Compound, Space group, System, Method, Remark, Result, observed
orthorhombic Cu2Zr2O5 (copper zirconium oxide), "Immm, #71", -, r2SCAN meta-GGA, -, calculated Eg^dir 0.88 eV, -
RbCdInBi2, P2/m, (11-2) surface, r2SCAN+rVV10, -, E_surf 0.36 J/m², -
orthorhombic magnesium germanium nitride, "Pna2_1, #33", -, r2SCAN+rVV10, -, calculated bandgap energy 3.34 eV, "MgGeN2 (Pna21): band gap = 4.28 eV (film, optical transmittance)"
monoclinic Sn3VO5 (tin vanadium oxide), "P2_1/c, #14", -, r2SCAN+U+rVV10, -, total magnetic moment per atom 0.00 μB per atom, -
rhombohedral NaBiAlOsO6, "R3, #146", -, HSE06 hybrid DFT, -, total magnetic moment per atom 0.00 μB per atom, -
monoclinic Co3AuO6 (cobalt gold oxide), "P2_1/c, #14", non-spin-polarized, r2SCAN+U, -, calculated Eg^dir 0.72 eV, -
orthorhombic Sc3RhC4 (scandium rhodium carbide), "Immm, #71", -, r2SCAN meta-GGA, -, mean atomic volume 11.6 Å³/atom, Sc3RhC4 (C2/m): volume = 11.55 Å³/atom (diffraction)
monoclinic AgMnFeO4 (silver manganese iron oxide), "P2/c, #13", -, r2SCAN+U, -, calculated bandgap energy 1.50 eV, -
triclinic Li2Ca2NdYF12, "P1, #1", (001) face, r2SCAN meta-GGA, -, E_surf 0.70 J/m², -
orthorhombic perovskite calcium manganite, -, -, r2SCAN+U, -, weak magnetic polarization (μ0M) 30.4 mT, -
tetragonal Cs4MnFe3O8 (cesium manganese iron oxide), "P-4, #81", -, HSE06 hybrid DFT, -, total magnetic moment per atom 0.06 μB per atom, -
KP3I4, P-1, -, r2SCAN+rVV10, -, hole effective mass in the heaviest direction 7.06 m_0; splitting between the top two valence bands at the VBM 0.28 eV; minimum VB1–VB2 splitting over states near the VBM 0.06 eV; energy separation between the VBM and the opposite-spin valence band edge 0.00 eV, -
Ag2Zn3SiAs4, I-42m, -, r2SCAN+rVV10, -, formation energy from the elements 0.03 eV/atom, -
trigonal Li2Y2FeS5 (lithium yttrium iron sulfide), "P3m1, #156", -, r2SCAN meta-GGA, the magnetic order is undecided, total magnetic moment per atom 0.00 μB per atom, -
trigonal ZrNb3Fe8 intermetallic, "P-3m1, #164", -, r2SCAN meta-GGA, -, mass per unit volume 8.07 g/cm3; formation energy with respect to competing phases 18 meV per atom; E_coh 5.25 eV/atom; Fermi-level density of states 0.87 per eV per atom, -
tetragonal bismuth oxide (Bi2O3), "P4_2, #77", -, r2SCAN meta-GGA, -, B0 19 GPa, "Bi2O3 (alpha, monoclinic, P21/c): bulk modulus = 85.4 GPa (powder, 300 K, high-pressure synchrotron XRD)"
triclinic Mn2GeTaSe6, "P-1, #2", -, r2SCAN+rVV10, -, formation energy from the elements -0.71 eV/atom, -
tetragonal KNaRu2O6 (potassium sodium ruthenium oxide), "P4/mmm, #123", -, r2SCAN meta-GGA, -, formation energy from the elements -1.34 eV/atom, -
rhombohedral SrZnSn5 intermetallic, "R3m, #160", -, r2SCAN meta-GGA, -, total magnetic moment per atom 0.00 μB per atom, -
monoclinic lithium manganese silicate (Li2MnSiO4), "Pc, #7", -, HSE06 hybrid DFT, -, calculated Eg^dir 4.85 eV; mass per unit volume 3.13 g/cm3; formation energy with respect to competing phases 6 meV per atom, -
SrCaAgF5, Cmcm, -, r2SCAN meta-GGA, -, formation energy from the elements -3.45 eV/atom, -
PtSi2O6, P-1, -, r2SCAN meta-GGA, -, mean atomic volume 12.7 Å³/atom, -
trigonal Hf2CO2, "P-3m1, #164", -, r2SCAN+rVV10, -, mean atomic volume 11.6 Å³/atom, -
orthorhombic magnesium telluride (MgTe), "Pnnm, #58", -, r2SCAN+rVV10, -, calculated Eg^dir 3.01 eV, MgTe (F-43m): band gap = 3.5 eV (quoted in the Experimental column of Table 1)